{"formula": "Ba₃BN₃", "sg": "P4/mmm", "xc": "PBEsol", "volume per atom [Å3/atom]": 20.4}
{"formula": "In₂GaP₃", "sg": "P3m1", "xc": "GFN1-xTB (tight binding)", "volume per atom [Å3/atom]": 24.9}
{"formula": "cubic CdSe", "sg": "F4̄3m", "case": "-2% biaxial strain in the (110) plane", "measured": "unstrained CdSe (P63mc): volume = 28.05 Å³/atom (diffraction)", "xc": "r2SCAN", "volume per atom [Å3/atom]": 28.3}
{"formula": "BaMgC₂O₆", "sg": "R3̄", "measured": "BaMgC2O6 (R32): volume = 12.19 Å³/atom (diffraction)", "xc": "LDA", "volume per atom [Å3/atom]": 11.5}
{"formula": "ScYTl2Te3S", "sg": "Pm", "xc": "PET-MAD-S 1.6 (machine-learned potential)", "volume per atom [Å3/atom]": 31.4}
{"formula": "AlSnS₂", "sg": "R3̄m", "xc": "AM05", "volume per atom [Å3/atom]": 20.9}
{"formula": "wolframite-type ScTaO4", "sg": "P2/c", "case": "-3% uniaxial strain along [010]", "xc": "r2SCAN+SOC", "volume per atom [Å3/atom]": 11.5}
{"formula": "Na₂Li", "sg": "Cmcm", "xc": "r2SCAN", "volume per atom [Å3/atom]": 32.1}
{"formula": "Ga₆NPSb₄", "sg": "Pmm2", "xc": "LDA", "volume per atom [Å3/atom]": 23.2}
{"formula": "wurtzite SiC", "measured": "volume = 10.34 Å³/atom (diffraction)", "xc": "PET-MAD-S 1.6 (machine-learned potential)", "volume per atom [Å3/atom]": 10.4}
{"formula": "MgZnGa₄O₈", "sg": "R3m", "xc": "r2SCAN+D3(BJ)-ATM", "volume per atom [Å3/atom]": 10.2}
{"formula": "BeHg3S4", "sg": "I-42m", "case": "+0.5% biaxial strain in the (001) plane", "xc": "HSE06", "volume per atom [Å3/atom]": 22.4}
{"formula": "YFe₂GeSi", "sg": "I4mm", "xc": "HISS", "remark": "doubtful: it relaxed to a cell whose proportions differ from the given one's by over 8%", "volume per atom [Å3/atom]": 16.6}
{"formula": "Ru₂Rh", "sg": "I4/mmm", "xc": "r2SCAN", "volume per atom [Å3/atom]": 13.6}
{"formula": "MgTaSb", "sg": "P4/nmm", "xc": "rSCAN", "volume per atom [Å3/atom]": 21.2}
{"formula": "TaNb₅Mo₄Rh₂", "sg": "I4/mmm", "xc": "PET-MAD-S 1.6 (machine-learned potential)", "volume per atom [Å3/atom]": 16.5}
{"formula": "chalcopyrite CuAlS2", "sg": "I-42d", "measured": "volume = 18.38 Å³/atom (diffraction)", "xc": "r2SCAN+SOC", "volume per atom [Å3/atom]": 18.4}
{"formula": "SrCaPb₂O₆", "sg": "Pmc2₁", "xc": "HSE06", "volume per atom [Å3/atom]": 14.1}
{"formula": "PtCuAl₂", "sg": "Cm", "xc": "PBEsol", "volume per atom [Å3/atom]": 13.9}
{"formula": "rutile SnO₂", "sg": "P4₂/mnm", "measured": "volume = 11.91 Å³/atom (diffraction)", "xc": "SevenNet-l3i5 (machine-learned potential)", "volume per atom [Å3/atom]": 12.6}
{"formula": "black phosphorus (P)", "case": "-2.25% uniaxial strain along [100]", "measured": "unstrained P (Cmce): volume = 19.03 Å³/atom (293 K, diffraction)", "xc": "HSE06+D3(BJ)", "volume per atom [Å3/atom]": 17.5}
{"formula": "MgAl₂TiO₆", "sg": "R3", "xc": "LDA", "volume per atom [Å3/atom]": 9.1}
{"formula": "In₃BAs₄", "sg": "Pmm2", "xc": "MS0", "volume per atom [Å3/atom]": 24.2}
{"formula": "Cd₂GeSiAs₄", "sg": "I4̄", "case": "at 1.5 GPa", "xc": "SG4", "volume per atom [Å3/atom]": 23.7}